MACE-MPA-0 (machine-learned potential) gives an antimony dopant on a zinc site (Sb<sub>Zn</sub>) in ZnAl<sub>2</sub>O<sub>4</sub> (I4<sub>1</sub>/amd) (1-in-4 replacement) a substitution energy of 4.22 eV.

HSE06@PBE predicts that a (1 0 0)-oriented surface of CaCdF<sub>4</sub> (C2/m) (thickness t = 6.2 Å) has a calculated smallest direct gap of 6.524 eV.

GGA-PBE gives AgSnSe<sub>2</sub> (R-3m) a lattice constant a of 4.070 Å and a lattice constant c of 19.74 Å.

GGA-PBEsol predicts that LaIn<sub>3</sub> (Pm-3m) has a lattice constant a of 4.704 Å, a density of 7.713 g/cm³, a mean distance to the nearest neighbour of 3.326 Å and a shortest distance between two atoms of 3.326 Å. Experiment gives LaIn3 (Pm-3m) a = 4.739 Å.

GGA-PBE gives AlB2-type ZrB<sub>2</sub> a lattice constant a of 3.171 Å, a lattice constant c of 3.543 Å, a density of 6.075 g/cm³, a mean distance to the nearest neighbour of 2.070 Å and a mean distance from Zr to its 12 nearest neighbours of 2.547 Å. In experiments on it, a = 3.15, c = 3.53 Å (AlB2 type) and the density is 6.08 g/cm³.

GGA-PBE gives monoclinic ZrO2 (P21/c) a volume of 12.0 Å³ per atom. Measurements on ZrO2 (P21/c) find a volume of 11.74 Å³/atom (diffraction).

GGA-PBEsol predicts that a (001) film of HfNi4As2 (about 8 Å thick (on the ordered crystal's own axes), with Pt for the outermost Ni) has a work function of 5.00 eV.

GGA-PBEsol predicts that a (11-20) thin film of Sr<sub>2</sub>NF (slab thickness ca. 8 Å, Miller indices {110} in the underlying cubic lattice, H substitution at the outermost F positions) has an electron affinity of 1.45 eV.

GGA-PBE gives Ru<sub>2</sub>PAs (Pmc2<sub>1</sub>) a formation energy of -0.39 eV per atom.

MACE-MPA-0 (machine-learned potential) predicts that a neutral missing oxygen atom (v<sub>O</sub>) in α-LiAlO<sub>2</sub> (R-3m) (pure-element reservoirs, 28-atom supercell) has a formation energy of 8.03 eV.

PET-OMat-S (machine-learned potential) gives Nb<sub>3</sub>CN<sub>2</sub> (Immm) (remark: without LO-TO splitting) a highest zone-center phonon of 704 cm⁻¹.

GGA-PBE gives the (11-20) surface of wurtzite InP (P63mc) (6.3 Å film) a surface energy of 0.57 J/m². In the lab, InP (F-43m) shows a surface energy of 0.86 J/m² ((110) face, fracture surface energy).

GGA-PBEsol gives a (1 0 0)-oriented surface of TaZrCu (I4mm) (thickness t = 8.6 Å) a surface energy of 2.26 J/m².

GGA-PBE gives the (11-20) surface of MgZnO2 (R-3m) (4.5 Å film) a calculated band gap of 0.31 eV. Measurements on Mg0.5Zn0.5O (alloy) find a band gap of 4.5 eV (film).

AM05 predicts that Sb substituting for Sn in SnSiGe2 (R3m) (1 in 7) has a density of states within about 0.4 eV of the Fermi level of 0.156 states/eV per atom.

GGA-PBE predicts that a nanosheet of Hf<sub>2</sub>Zr<sub>2</sub>Se<sub>3</sub>STe<sub>4</sub> (remark: doubtful: it includes the strain energy of another functional's geometry) has an energy of mixing from HfZrSe2Te2 and HfZrS2Te2 as such sheets of -0.377 meV/atom.

EAM (force field) gives CoPt3Pd8Ni4 (R3m) a bulk modulus of 202 GPa.

GGA-PBEsol predicts that a neutral copper antisite on the molybdenum site (Cu<sub>Mo</sub>) (next to 12 Al) in Mo<sub>2</sub>CuAl<sub>5</sub> (P4/mmm) (32-site supercell) has a density of states within about 0.4 eV of the Fermi level of 0.231 states/eV per atom.

GGA-PBEsol predicts that a neutral missing tin atom (v<sub>Sn</sub>) (site 5 of 11) in Os<sub>3</sub>Sn<sub>15</sub>O<sub>14</sub> (Cm) (pure-element reservoirs, 32-atom supercell) (remark: doubtful) has a formation energy of 5.14 eV.

r²SCAN gives Mg<sub>2</sub>ZnCd<sub>3</sub>O<sub>6</sub> (Cm) a mean distance from Zn to its 4 nearest neighbours of 1.986 Å and a mean distance from Cd to its 4 nearest neighbours of 2.175 Å.

r²SCAN predicts that a (1 0 0)-oriented surface of Cd<sub>3</sub>SSe<sub>2</sub> (Imm2) (thickness t = 4.3 Å) has a surface energy of 0.33 J/m².

GGA-PBE gives a (10-10)-oriented surface of ScAlN<sub>2</sub> (R-3m) (thickness t = 3.5 Å) an electron affinity of 2.75 eV.

GGA-PBEsol predicts that AlVC<sub>2</sub> (P6<sub>3</sub>mc) has a bulk modulus of 166 GPa.

GGA-PBE predicts that Cs<sub>2</sub>PbCdBr<sub>6</sub> (P4/mmm) has a volume of 39.2 Å³ per atom.